Calculated properties

At the GGA-PBEsol level, a (100) surface slab of GeO2 (about 11 Å thick, with Te for the outermost O) shows a computed band gap of 0.00 eV.

At the GGA-PBE level, the (010) surface of NbVAs4 (Cm) (8.4 Å film) shows a computed band gap of 0.00 eV.

According to r2SCAN meta-GGA, the (110) 3C-SiC surface (4.6 Å film, hydrogen-capped) has a computed band gap of 3.13 eV. As measured, bulk SiC (β, sphalerite, F-43m) has a band gap of 2.3 eV (298 K).

At the rev-vdW-DF2 level, an atomically thin sheet of ScAlSe3 (P3m1) (1 layer) shows a computed band gap of 1.01 eV.

At the HSE06@PBE level, zinc-blende GaP (F-43m) shows a computed band gap of 2.26 eV. Experimentally, it has a band gap of 2.3 eV (p-type).

According to GGA-PBEsol, the (11-20) γ-MoC surface (P-6m2) (4.3 Å film) has a computed band gap of 0.00 eV. In the lab, bulk MoC (NaCl type, Fm-3m) shows a band gap of 0 eV (a metal, no gap).

At the HSE06@PBE level, the (001) cotunnite-type SrH2 surface (7.2 Å film) shows a computed band gap of 4.05 eV.

At the HSE06 hybrid DFT level, half-Heusler TaFeSb (F-43m) (remark: doubtful: the run may have ended in a false, metastable or unconverged electronic or spin state) shows a computed band gap of 1.55 eV. As measured, TaFeSb (F-43m) has a band gap of 0.53 eV (room-temperature FTIR reflectance).

At the DFT-LDA level, the (001) Si2C3 surface (C2/m) (4.2 Å film) shows a computed band gap of 0.00 eV.

According to GGA-PBE, HfZr4Ta2N7 (C2/m) has a computed band gap of 0.00 eV.

At the HSE03 level, the (11-20) In2CS surface (P3m1) (5.7 Å film) shows a computed band gap of 0.70 eV.

According to GGA-PBEsol, NiCuAg (Cmcm) has a computed band gap of 0.00 eV.

According to HSE06@PBE, MgSiO3 (C2/m) has a computed band gap of 6.57 eV. Experiment gives MgSiO3 (enstatite, Pbca) a band gap of 8.8 eV (300 K, normal-incidence specular reflectance).

At the GGA-PBEsol level, chalcopyrite AgGaS2 (I-42d) shows a computed band gap of 0.95 eV. In experiments on AgGaS2 (I-42d), the band gap is 2.69 eV (chalcopyrite, 300 K, direct).

At the B3LYP level, Al2InGaO6 (R3) shows a computed band gap of 5.20 eV.

According to HSE06@PBE, an atomically thin sheet of ordered In0.75Ga0.25Se (Cm) (1 layer) has a computed band gap of 2.30 eV.